HSE gives BiMgBaF in P4/nmm a calculated energy gap of 1.50 eV. In the lab, it shows a band gap of 0.9 eV (LaOAgS-type (1111) tetragonal, powder, diffuse reflectance).

r²SCAN predicts that TaNSe in P213 has a calculated energy gap of 1.55 eV.

r2SCANh gives Zr2TlO5F in Cm a calculated energy gap of 3.05 eV.

HSE gives Al3AsO6 in R-3 a calculated energy gap of 5.50 eV.

HSE gives LiAlS2 in R-3m a calculated energy gap of 3.49 eV.

HSE gives KTlSe in F-43m a calculated energy gap of 1.84 eV.

r2SCAN+U predicts that Li2FeF6 in P42/mnm has a calculated energy gap of 0.87 eV.

r²SCAN predicts that Sc5GeSi2 in Cmcm has a calculated energy gap of 0.00 eV.

r²SCAN predicts that Mn2LiN2 in R-3m has a calculated energy gap of 0.00 eV.

GW (G0W0 from r2SCAN) gives CaRbCl3 in R-3c (start: r²SCAN) a calculated energy gap of 8.62 eV.

r²SCAN gives CuNa2RbS2 in I4/mmm a calculated energy gap of 2.35 eV.

HSE predicts that Hf5Zn2O11F2 in P1 has a calculated energy gap of 5.55 eV.

HSE gives ZnGe2As2 in I41/amd a calculated energy gap of 0.00 eV.

HSE gives CdLaCsTe3 in Cmcm a calculated energy gap of 2.41 eV.

HSE gives VNbTi4Li4F30 in I41/a a calculated energy gap of 4.77 eV.

r2SCAN+rVV10 predicts that Th2NCl2 in P-3m1 has a calculated energy gap of 0.00 eV.